DFT results

ordered In0.25Sc0.75N (R3m, #160), +1.2% biaxial strain in the (0001) plane
functional: r2SCAN
theoretical band gap: 2.1 eV

hexagonal close-packed Mg, +3% biaxial strain in the (0001) plane
functional: r2SCAN
theoretical band gap: 0.0 eV
measured: unstrained Mg (P63/mmc): band gap 0 eV (a metal, no gap)

ordered In0.5Ga0.5BP2 (P1, #1)
functional: HSE06
theoretical band gap: 0.9 eV

C4H6I2N2Zn (Cmcm, #63), at 8 GPa
functional: DD-PBE0+SOC
theoretical band gap: 4.8 eV

La2In2Ge2O (I4/mmm)
functional: HSE06
theoretical band gap: 0.0 eV

BeCN2 (I-42d, #122)
functional: GLLB-SC
theoretical band gap: 6.9 eV

chalcopyrite ZnSiAs2, -3.6% biaxial strain in the (110) plane
functional: HSE06
theoretical band gap: 1.3 eV
measured: unstrained ZnSiAs2 (chalcopyrite, I-42d): band gap 1.7 eV (300 K, direct)

ordered Hg0.5Zn0.5SnSb2 (Aem2, #39)
functional: HSE06
theoretical band gap: 0.0 eV

W2Re3S6Se4 (Cm, #8)
functional: rev-vdW-DF2
theoretical band gap: 0.0 eV

Pb4Si7C (Pm, #6), on the lattice of Sn4Si7C
functional: r2SCAN
theoretical band gap: 0.0 eV

Pb2NbIrO6 (P4/mmm, #123), P4/mmm order with 67% unlike pairs
functional: HSE06
theoretical band gap: 1.3 eV

MnB2SiO6 (R-3)
functional: HSE06
theoretical band gap: 6.1 eV

Co3SiGe2 (P-3m1, #164)
functional: PBEsol+DMFT
theoretical band gap: 0.0 eV

RuNi2Al3 (P4/mmm, #123)
functional: r²SCAN+SOC
theoretical band gap: 0.0 eV

CaAl2S4 (I422, #97), +1.6% uniaxial strain along [100], other dimensions held
functional: evGW0@r²SCAN
remark: doubtful: the step to a band edge, which was taken from another method's bands, may not hold here
theoretical band gap: 5.5 eV
measured: unstrained CaAl2S4 (Fddd): band gap 4.63 eV (single crystal, 300 K, optical energy gap)

InB3N2P2 (Pm, #6)
functional: GFN1-xTB (tight binding)
remark: doubtful: it relaxed to a cell whose proportions differ from the given one's by over 8%
theoretical band gap: 0.0 eV

ordered Hg0.25Cd0.75S0.75Te0.25 (P3m1, #156), on the lattice of HgZn3S3Te
functional: PBEsol
theoretical band gap: 0.0 eV

Sr2Fe2BiSbN (Cm, #8)
functional: r2SCAN
theoretical band gap: 0.0 eV

Xe (P63/mmc, #194), -1.2% biaxial strain in the (0001) plane
functional: HISS
theoretical band gap: 7.8 eV
measured: unstrained Xe (Fm-3m): band gap 9.33 eV (limit of the j=3/2 exciton series)

ordered Mg0.25Hg0.75S (R3m, #160)
functional: HSE06
theoretical band gap: 0.9 eV

Li2InGaSe4 (I-42m)
functional: SOGGA
theoretical band gap: 0.8 eV

TiPtSe2Te2 (Cm, #8)
functional: rev-vdW-DF2
theoretical band gap: 0.0 eV

Fe2Pd6Au (Fmmm, #69), spins alternating (100) planes
functional: r²SCAN-L
theoretical band gap: 0.0 eV

SnW3Se5Te3 (P3m1)
functional: HSE12
theoretical band gap: 0.0 eV